{"compound": "cubic Ba2 O6 Ti1 W1", "space_group": "Fm-3m, cubic", "system": "cell parameters taken from Sr2WTiO6", "method": "DFT (PBEsol)", "calculated bandgap [eV]": 0.00}
{"compound": "tetragonal Ba2 Cd1 N1 Ru1", "space_group": "P4/mmm, tetragonal", "method": "hybrid DFT (HSE06)", "calculated bandgap [eV]": 0.00}
{"compound": "cubic Ag2 Hf1 O6 S1", "space_group": "Fm-3m, cubic", "system": "P = 7.5 GPa", "method": "DFT (PBEsol)", "calculated bandgap [eV]": 2.01}
{"compound": "monoclinic Co2 Ir1 Pd1", "space_group": "P21/m, monoclinic", "method": "hybrid DFT (HSE06)", "calculated bandgap [eV]": 0.00}
{"compound": "monoclinic Mn1 S3 Sn1", "space_group": "P21/m, monoclinic", "system": "in the ferromagnetic phase", "method": "rev-vdW-DF2", "calculated bandgap [eV]": 0.00}
{"compound": "orthorhombic Al1 Ge1 O5 Y1", "space_group": "Pbam, orthorhombic", "method": "vdW-DF2", "calculated bandgap [eV]": 4.10}
{"compound": "monoclinic HfSe3 (hafnium triselenide)", "space_group": "P21/m, monoclinic", "method": "HSE06+D3", "calculated bandgap [eV]": 1.01, "experimental value": "optical gap = 1.02 eV (ZrSe3 type, diffuse reflectance spectroscopy)"}
{"compound": "orthorhombic Pb1 Se3 Sn2", "space_group": "Immm, orthorhombic", "method": "hybrid DFT (HSE06)", "calculated bandgap [eV]": 0.00}
{"compound": "V3Cr4Si", "space_group": "Pmmm", "method": "DFT (r2SCAN)", "calculated bandgap [eV]": 0.00}
{"compound": "tetragonal Ni1 Pt5", "space_group": "P4/mmm, tetragonal", "system": "↑↓↑↓ spin stacking of (001) planes", "method": "DFT (PBEsol)", "calculated bandgap [eV]": 0.00}
{"compound": "rhombohedral In2 S4 Sc1", "space_group": "R-3m, rhombohedral", "method": "rev-vdW-DF2", "calculated bandgap [eV]": 0.00}
{"compound": "monoclinic Mo1 S4 Sn1", "space_group": "Cm, monoclinic", "method": "mTASK", "calculated bandgap [eV]": 0.21}
{"compound": "rhombohedral In4 S1 Se1", "space_group": "R-3m, rhombohedral", "method": "hybrid DFT (HSE06)", "calculated bandgap [eV]": 0.00}
{"compound": "rhombohedral Hg1 O8 Pd4", "space_group": "R-3m, rhombohedral", "system": "cell parameters taken from Pd4ZnO8", "method": "DFT (r2SCAN)", "calculated bandgap [eV]": 0.00}
{"compound": "hexagonal Fe1 Sb1 Ta1", "space_group": "P63mc, hexagonal", "method": "hybrid DFT (HSE06)", "calculated bandgap [eV]": 0.27, "experimental value": "Fe1 Sb1 Ta1 (F-43m): band gap = 0.53 eV (room-temperature FTIR reflectance)"}
{"compound": "alpha-tin monoselenide", "space_group": "Pnma, orthorhombic", "system": "sheared by +6.75% between the [100] and [001] axes", "method": "DFT (LDA)", "calculated bandgap [eV]": 0.46, "experimental value": "unstrained SnSe (orthorhombic, Pnma): band gap = 0.9 eV"}